First-principles data

* TaZrHf2Si4 (Pmm2): r2SCAN density 8.921 g/cm³, mean distance to the nearest neighbour 2.658 Å, lattice constant a 3.761 Å, lattice constant b 7.527 Å, lattice constant c 4.877 Å, mean distance from the Ta site to its 6 nearest neighbours 2.648 Å
* TeMoO6 (P4/mmm): PBE density 4.814 g/cm³, mean distance to the nearest neighbour 1.900 Å, lattice constant a 3.806 Å, lattice constant c 7.607 Å, mean distance from the Te site to its 6 nearest neighbours 1.905 Å
* cubic TiBaO3: PBEsol density 6.132 g/cm³, mean distance to the nearest neighbour 2.156 Å, lattice constant a 3.982 Å, mean distance from the Ba site to its 12 nearest neighbours 2.816 Å [lab value: density 6.017 g/cm³ (cubic, above 393 K), a = 4.01 Å (cubic, above 120 C)]
* Zn3Ba2As2O2 (I4/mmm): PBEsol density 6.487 g/cm³, mean distance to the nearest neighbour 2.426 Å, lattice constant a 4.143 Å [lab value: a = 4.22 Å]
* Sn3SSe2 (Immm): PBE density 5.629 g/cm³, mean distance to the nearest neighbour 2.967 Å, lattice constant a 4.231 Å, lattice constant b 5.998 Å, lattice constant c 12.70 Å, mean distance from the Sn site to its 6 nearest neighbours 2.995 Å
* ZrFe2BaO6 (R3): PBEsol density 6.032 g/cm³, mean distance to the nearest neighbour 2.024 Å, lattice constant a 5.419 Å, lattice constant c 14.16 Å, mean distance from the Zr site to its 6 nearest neighbours 2.121 Å
* ordered InP0.5Sb0.5 (P3m1), P3m1-type order, 38% pairs of dissimilar atoms: r2SCAN density 5.236 g/cm³, mean distance to the nearest neighbour 2.643 Å, lattice constant a 4.393 Å, lattice constant c 29.02 Å
* RuNbO4 (Cmmm): PBE density 6.231 g/cm³, mean distance to the nearest neighbour 2.014 Å, lattice constant a 6.697 Å, lattice constant b 6.736 Å, lattice constant c 3.048 Å, mean distance from the Ru site to its 6 nearest neighbours 2.036 Å
* TiSnZrSe6 (Cm): PBE+D3(BJ) density 5.684 g/cm³, mean distance to the nearest neighbour 2.612 Å, lattice constant a 19.51 Å, lattice constant b 3.699 Å, lattice constant c 5.925 Å, β of the conventional cell 90.65 °
* Hf3Si3N8 (Pm): PBEsol density 6.691 g/cm³, mean distance to the nearest neighbour 1.834 Å, lattice constant a 7.851 Å, lattice constant b 3.168 Å, lattice constant c 7.962 Å, β of the conventional cell 113.5 °
* HfNbSiGe (Pmm2): PBEsol density 9.232 g/cm³, mean distance to the nearest neighbour 2.639 Å, lattice constant a 3.710 Å, lattice constant b 7.648 Å, lattice constant c 4.718 Å, mean distance from the Hf site to its 11 nearest neighbours 2.882 Å
* ordered InSe0.75S0.25 (P-6m2): PBE+D3(BJ) density 5.323 g/cm³, mean distance to the nearest neighbour 2.627 Å, lattice constant a 3.994 Å, lattice constant c 32.89 Å
* NiCo2Ir (R-3m): PBE (remark: not the ground state) density 12.57 g/cm³, mean distance to the nearest neighbour 2.521 Å, lattice constant a 2.610 Å, lattice constant c 24.79 Å, mean distance from the Ir site to its 12 nearest neighbours 2.616 Å
* α-Si3N4: PBEsol density 3.162 g/cm³, mean distance to the nearest neighbour 1.731 Å, lattice constant a 7.771 Å, lattice constant c 5.634 Å, mean distance from the Si site to its 4 nearest neighbours 1.740 Å [lab value: density 3184 kg/m³ (α), a = 7.758, c = 5.623 Å (α, single crystal)]
* TlCsGe2Cl6 (P4/mmm): PBEsol density 4.170 g/cm³, mean distance to the nearest neighbour 2.787 Å, lattice constant a 5.164 Å, lattice constant c 10.38 Å, mean distance from the Tl site to its 12 nearest neighbours 3.610 Å
* RuGe (Pm-3m), ε_[001] = -2.4%, uniaxial: PBEsol density 10.83 g/cm³, mean distance to the nearest neighbour 2.587 Å, shortest distance from Ge to its first shell of neighbours 2.587 Å, longest distance from Ge to its first shell of neighbours 2.587 Å, mean transverse strain 0.586 %